Compound & Symmetry & System & experiment & Functional & Result \\
\hline
Ru1 Ta1 V1 W1 & P4mm & -3% strain applied along the [110] axis & - & DFT (r2SCAN) & unit-cell parameter a 3.089 angstrom; unit cell dimension c 6.293 angstrom; theoretical density 14.31 g cm⁻³; mean distance to the closest neighbouring atom 2.618 angstrom; shortest bond length from W to its first coordination sphere 2.584 angstrom; longest W–X distance (X = first-shell neighbor) 3.285 angstrom \\
Rb4Li2BiSb & Amm2 & - & - & hybrid DFT (HSE06) & unit-cell parameter a 6.570 angstrom; lattice parameter b 11.17 angstrom; unit cell dimension c 8.853 angstrom; theoretical density 3.508 g cm⁻³; mean distance to the closest neighbouring atom 3.228 angstrom; shortest bond length from Sb to its first coordination sphere 2.683 angstrom \\
Ag2 Ba1 S4 Sn1 & I222 & -3.6% strain applied along the [010] axis & Ag2 Ba1 S4 Sn1 (I222): a = 6.885, b = 7.122, c = 8.136 Å (single crystal, single-crystal X-ray diffraction, on the paper's own axes); unstrained Ag2 Ba1 S4 Sn1 (orthorhombic, I222): density = 5.022 g/cm³ (X-ray density) & hybrid DFT (HSE06) & unit-cell parameter a 6.927 angstrom; lattice parameter b 7.007 angstrom; unit cell dimension c 8.348 angstrom; theoretical density 4.918 g cm⁻³; mean distance to the closest neighbouring atom 2.532 angstrom; shortest bond length from Sn to its first coordination sphere 2.393 angstrom \\
Al1 Cl1 S1 & P3m1 & - & Al1 Cl1 S1 (orthorhombic): density = 1.87 g/cm³ & HSE06+D3 & unit-cell parameter a 3.624 angstrom; unit cell dimension c 6.315 angstrom; theoretical density 2.184 g cm⁻³; mean distance to the closest neighbouring atom 2.150 angstrom; average distance from S to its 3 nearest neighbors 2.300 angstrom \\
Ta4 W1 & I4/m & - & - & DFT (r2SCAN) & unit-cell parameter a 7.350 angstrom; unit cell dimension c 3.255 angstrom; theoretical density 17.14 g cm⁻³; mean distance to the closest neighbouring atom 2.782 angstrom \\
Al1 B2 Ga1 In2 N6 & P1 & at 3 GPa & - & DFT (r2SCAN) & unit-cell parameter a 5.205 angstrom; lattice parameter b 5.285 angstrom; unit cell dimension c 5.533 angstrom; theoretical density 5.460 g cm⁻³; mean distance to the closest neighbouring atom 1.628 angstrom; shortest bond length from Al to its first coordination sphere 1.823 angstrom \\
AlB2N3 & Cm & - & - & r2SCAN+rVV10 & unit-cell parameter a 5.728 angstrom; lattice parameter b 2.629 angstrom; unit cell dimension c 7.000 angstrom; theoretical density 2.923 g cm⁻³; mean distance to the closest neighbouring atom 1.535 angstrom; conventional unit-cell parameter β 102.4 deg \\
Ga3 Ge2 O14 Sb1 Sr3 & P321 & -1.5% equibiaxial strain in (0001) & - & DFT (r2SCAN) & unit-cell parameter a 8.254 angstrom; unit cell dimension c 5.188 angstrom; theoretical density 5.224 g cm⁻³; mean distance to the closest neighbouring atom 1.890 angstrom; shortest bond length from Ga to its first coordination sphere 1.834 angstrom; longest Ga–X distance (X = first-shell neighbor) 1.860 angstrom \\
Ga2 P1 Sb1 & P3m1 & -1% strain applied along the [1-100] axis & - & DFT (r2SCAN) & unit-cell parameter a 4.054 angstrom; unit cell dimension c 6.770 angstrom; theoretical density 5.001 g cm⁻³; mean distance to the closest neighbouring atom 2.436 angstrom; shortest bond length from P to its first coordination sphere 2.368 angstrom; longest P–X distance (X = first-shell neighbor) 2.461 angstrom \\
Sc2InGaO6 & P-3m1 & - & - & hybrid DFT (HSE06) & unit-cell parameter a 3.362 angstrom; unit cell dimension c 12.40 angstrom; theoretical density 5.070 g cm⁻³; mean distance to the closest neighbouring atom 2.061 angstrom; shortest bond length from O to its first coordination sphere 1.941 angstrom; longest O–X distance (X = first-shell neighbor) 2.207 angstrom \\
C8 Mo2 Si3 Ti3 & P3m1 & - & - & DFT (r2SCAN) & unit-cell parameter a 3.178 angstrom; unit cell dimension c 21.96 angstrom; theoretical density 4.461 g cm⁻³; mean distance to the closest neighbouring atom 1.947 angstrom \\
Cu1 O4 Re1 & I-4 & - & Cu1 O4 Re1 (phase not stated): density = 5.7 g/cm³ & DFT-PBEsol & unit-cell parameter a 5.970 angstrom; unit cell dimension c 8.500 angstrom; theoretical density 3.440 g cm⁻³; mean distance to the closest neighbouring atom 1.787 angstrom \\
WMo2Se2Te4 & P-6m2 & -1.5% biaxial strain in the (0001) plane & - & r2SCAN+rVV10 & unit-cell parameter a 3.399 angstrom; unit cell dimension c 21.67 angstrom; theoretical density 7.996 g cm⁻³; mean distance to the closest neighbouring atom 2.649 angstrom; shortest bond length from W to its first coordination sphere 2.552 angstrom; longest W–X distance (X = first-shell neighbor) 2.552 angstrom \\
Co1 Hf1 Ni1 Si3 & R3m & - & - & DFT (r2SCAN) & unit-cell parameter a 3.864 angstrom; unit cell dimension c 20.09 angstrom; theoretical density 7.296 g cm⁻³; mean distance to the closest neighbouring atom 2.345 angstrom; shortest bond length from Co to its first coordination sphere 2.333 angstrom; longest Co–X distance (X = first-shell neighbor) 2.553 angstrom \\
triclinic double perovskite Sr$_{2}$MgMoO$_{6}$ & - & - & a = 5.569 Å (neutron powder diffraction, on the paper's own axes) & DFT-PBEsol & unit-cell parameter a 5.533 angstrom; lattice parameter b 5.533 angstrom; unit cell dimension c 5.575 angstrom; theoretical density 5.345 g cm⁻³; mean distance to the closest neighbouring atom 2.058 angstrom \\
BaSi2 & P4332 & +1% biaxial strain in the (111) plane & unstrained BaSi2 (cubic SrSi2 type, P4332): a = 6.715 Å (metastable phase); unstrained BaSi2 (orthorhombic BaSi2 type, Pnma): density = 3.54 g/cm³ & hybrid DFT (HSE06) & unit-cell parameter a 6.753 angstrom; theoretical density 4.174 g cm⁻³; mean distance to the closest neighbouring atom 2.764 angstrom; shortest bond length from Si to its first coordination sphere 2.447 angstrom; longest Si–X distance (X = first-shell neighbor) 2.467 angstrom; strain perpendicular to the (111) plane -0.389 % \\
SnGeSiO6 & P312 & -3% biaxial strain in the (0001) plane & - & DFT (r2SCAN) & unit-cell parameter a 4.619 angstrom; unit cell dimension c 4.506 angstrom; theoretical density 6.291 g cm⁻³; mean distance to the closest neighbouring atom 1.803 angstrom; shortest bond length from Sn to its first coordination sphere 2.061 angstrom; longest Sn–X distance (X = first-shell neighbor) 2.061 angstrom \\
Ge5 Si1 Sn2 & Cm & - & - & DFT (r2SCAN) & unit-cell parameter a 13.72 angstrom; lattice parameter b 4.145 angstrom; unit cell dimension c 7.195 angstrom; theoretical density 5.180 g cm⁻³; mean distance to the closest neighbouring atom 2.482 angstrom; conventional unit-cell parameter β 99.94 deg \\
Al1 N2 Sc1 & P3m1 & at 10 GPa & - & DFT (r2SCAN) & unit-cell parameter a 3.474 angstrom; unit cell dimension c 4.285 angstrom; theoretical density 3.705 g cm⁻³; mean distance to the closest neighbouring atom 2.006 angstrom; shortest bond length from Al to its first coordination sphere 2.006 angstrom; longest Al–X distance (X = first-shell neighbor) 2.124 angstrom \\
Al2 B2 P3 Sb1 & R3m & - & - & DFT (r2SCAN) & unit-cell parameter a 3.669 angstrom; unit cell dimension c 36.60 angstrom; theoretical density 3.389 g cm⁻³; mean distance to the closest neighbouring atom 2.127 angstrom \\
C1 Ca1 Ni1 & P4$_{2}$/mmc & - & - & DFT (r2SCAN) & unit-cell parameter a 3.578 angstrom; unit cell dimension c 7.370 angstrom; theoretical density 3.899 g cm⁻³; mean distance to the closest neighbouring atom 2.049 angstrom; average distance from Ca to its 4 nearest neighbors 2.568 angstrom \\
Pt1 S2 & Fd-3m & - & Pt1 S2 (hexagonal, P-3m1): density = 7.66 g/cm³ (powder) & DFT (r2SCAN) & unit-cell parameter a 9.998 angstrom; theoretical density 6.891 g cm⁻³; mean distance to the closest neighbouring atom 2.390 angstrom \\
Hg5 Mg1 Se4 Te2 & P3m1 & +2% equibiaxial strain in (0001) & - & DFT (r2SCAN) & unit-cell parameter a 4.531 angstrom; unit cell dimension c 21.44 angstrom; theoretical density 6.964 g cm⁻³; mean distance to the closest neighbouring atom 2.718 angstrom; shortest bond length from Te to its first coordination sphere 2.808 angstrom; longest Te–X distance (X = first-shell neighbor) 2.866 angstrom \\
half-Heusler TiPtGe & F-43m & +2% strain applied along the [111] axis & unstrained TiPtGe (F-43m): a = 5.935 Å (powder, diffraction) & DFT (r2SCAN) & unit-cell parameter a 5.969 angstrom; theoretical density 9.863 g cm⁻³; mean distance to the closest neighbouring atom 2.576 angstrom; shortest bond length from Ge to its first coordination sphere 2.577 angstrom; longest Ge–X distance (X = first-shell neighbor) 2.607 angstrom; mean transverse normal strain -0.537 % \\